Calculated properties

compound  symmetry  case  functional  remark  result  measured
ZnNiHfMg  F-43m  (110) facet, 8.9 Å film  PBEsol  -  N(E) within ~0.2 eV of E_F 0.641 states/eV per atom  -
plutonium(III) oxyfluoride  P4/nmm  -  HISS  doubtful  calculated E_gap 3.0 eV  -
TiSiNbGe3  C2  neutral V_Ge defect (next to 6 Ge, 2 Nb, 3 Si and 3 Ti), 36-atom cell  r²SCAN  -  N(E) within ~0.4 eV of E_F 0.334 states/eV per atom  -
SrNiSiN  P4/nmm  C substituting for N, 1 in 8  GAM  -  N(E) within ~0.4 eV of E_F 0.356 states/eV per atom  -
ordered Mg0.4Cd0.6Se0.6Te0.4  R3m  (11-20) facet, 6.6 Å film  PBEsol  -  ionisation energy 5.6 eV  -
Al8Pt4IrCo  C2/m  -  HISS  doubtful: it includes the strain energy of another functional's geometry  mixing energy relative to CoPt2Al4 and IrPt2Al4 in the R-3m structure 3.964 meV per atom  -
Ga3BN2P2  P3m1  -  PET-OMat-S (machine-learned potential)  -  elastic stiffness constant C44 60.05 GPa; polycrystalline Poisson's ratio ν (Hill average) 0.241; estimated Vickers hardness (empirical correlation) 11.29 GPa; longitudinal wave speed c_L in a polycrystal 6.888 km/s; polycrystalline transverse sound velocity 4.026 km/s; Debye temperature derived from elastic moduli 552.3 K  -
Sr2SbBr  -  slab cut parallel to the (001) plane, about 10 Å thick ({100} on the underlying cubic axes)  HSE06  -  calculated E_gap 1.6 eV  -
BaBi2B2O7  R32  -  HSE06  -  mass per unit volume 6.584 g cm⁻³; avg. NN distance r_NN 1.685 Å; lattice parameter along the a axis 5.141 Å; cell length c 22.77 Å; average distance d_avg from Bi to the 3 nearest atoms 2.064 Å  -
CoMgO3  R-3  -  r2SCAN+rVV10  -  highest spin magnetic moment among all atomic sites 0.703 μB  -
AlZr4C2Sb  P-6m2  (11-20) facet, 8.3 Å film  LDA  -  N(E) within ~0.2 eV of E_F 0.530 states/eV per atom  -
MgGe2I6  C2/m  free-standing 2D crystal, 2 layers  HSE06  -  electron affinity χ 3.2 eV  -
FeTi3N  Cmcm  (110) facet, 11.4 Å film  HSE06  -  calculated E_gap 0.0 eV  -
NbCrGaC  P63mc  Si substituting for C, 1 in 8  r²SCAN  -  lattice parameter along the a axis 3.100 Å; cell length c 12.63 Å; average of the 6 shortest interatomic distances from the doping site 2.405 Å; relative variation of the volume per atom 3.131 %  -
SnCdCu2STe3  Cm  As_Te defect (site 2 of 2), 1 in 12  SevenNet-0 (machine-learned potential)  -  substitution energy E_sub 0.6 eV  -
Al5CuPtSr  Imm2  -  r²SCAN  -  N(E) within ~0.4 eV of E_F 0.262 states/eV per atom  -
MnMgSi  P4/nmm  (100) facet, 9.5 Å film  PBEsol+DMFT  -  highest long-lived on-site d-electron moment in the paramagnetic (PM) phase 2.823 μB; instantaneous d-shell moment (maximum over sites) 3.115 μB  -
WLi4O5  P-1  -  r²SCAN  -  calculated largest energy gap near the Fermi level 3.982 eV; calculated electronic gap between occupied and empty levels 3.982 eV  optical gap = 4.12 eV (powder, absorption onset in UV-Vis diffuse reflectance)
Sr2Ag3GaAl4  P-4m2  -  r²SCAN  -  E_f -0.3 eV per atom  -
Au2Nb  P6/mmm  (11-20) facet, 6.9 Å film  rev-vdW-DF2  doubtful: it includes the strain energy of another functional's geometry  γ_surf 2.1 J/m^2  -
ZnNaRbS2  C2/c  (100) facet, 10.1 Å film  PBEsol  -  ionisation energy 4.8 eV  -
Rh2V3Ta3  R32  (10-10) facet, 4.0 Å film  PBEsol  -  WF 4.2 eV  -
SnZr3N  Cmcm  -  PBEsol  -  E_f -1.2 eV per atom  -
In3Au4SbO8  R-3m  -  SevenNet-0 (machine-learned potential)  -  compression modulus 103 GPa  -
CuAuPd3  C2/c  (001) facet, 8.9 Å film  PBEsol  -  N(E) within ~0.2 eV of E_F 1.237 states/eV per atom  -
Al3Zr2  P4/m  (110) facet, 18.7 Å film  r²SCAN  -  WF 3.6 eV  -
CoFeMnTi  F-43m  (110) facet, 4.0 Å film  vdW-DF-C09  doubtful  magnetization M 1.4 μ_B/atom  -
NiPt4Co3  I4/mmm  -  EAM (force field)  -  compression modulus 230 GPa  -
ordered In0.5Ga0.5Sb  I-42d  (110) facet, 13.4 Å film  r²SCAN  -  ionisation energy 4.7 eV  -
layered perovskite Sr2RuO4  I4/mmm  -  vdW-DF2  -  N(E) within ~0.4 eV of E_F 0.483 states/eV per atom  -
ordered Ga0.75Al0.25P0.375As0.625  Pm  neutral V_As defect (site 2 of 5), 32-atom cell  AM05  doubtful  net magnetic moment of the simulation cell (spin only) 0.478 μB; highest spin magnetic moment among all atomic sites 0.085 μB  -
Ga2Al3  R-3m  -  r2SCAN+SOC  -  N(E) within ~0.4 eV of E_F 0.338 states/eV per atom  -